First-principles data

Compound & Symmetry & Case & measured & Theory & Remark & Maximum zone-center phonon frequency (no LO-TO splitting) [cm^-1] \\
\hline
Rh$_{4}$TiScLi$_{2}$ & R$\bar{3}$m, No. 166 & - & - & PET-OMat-S (machine-learned potential) & without LO-TO splitting & 422 \\
YSi$_{2}$TaO$_{8}$ & I$\bar{4}$m2, No. 119 & - & - & LDA & without LO-TO splitting & 1070 \\
H$_{2}$NiO$_{2}$ & P$\bar{3}$m1, No. 164 & +0.75% biaxial strain in the (0001) plane & unstrained H2NiO2 (P-3m1): highest zone-centre phonon = 3634 cm⁻¹ (powder, FTIR spectroscopy) & vdW-DF-C09 & without LO-TO splitting & 3455 \\
NbSiC$_{2}$ & P$\bar{4}$m2, No. 115 & - & - & PBE & without LO-TO splitting & 678 \\
TiNbCu4 & F-43m & - & - & MACE-MPA-0 (machine-learned potential) & without LO-TO splitting & 297 \\
SnZrBa$_{2}$O$_{6}$ & Fm$\bar{3}$m, No. 225 & - & - & LDA & without LO-TO splitting & 786 \\
ZrTe2 & P-3m1 & -2% biaxial strain in the (0001) plane & - & LDA & without LO-TO splitting & 230 \\
Cu3PAs & Pmm2 & - & - & PET-OMat-S (machine-learned potential) & without LO-TO splitting & 343 \\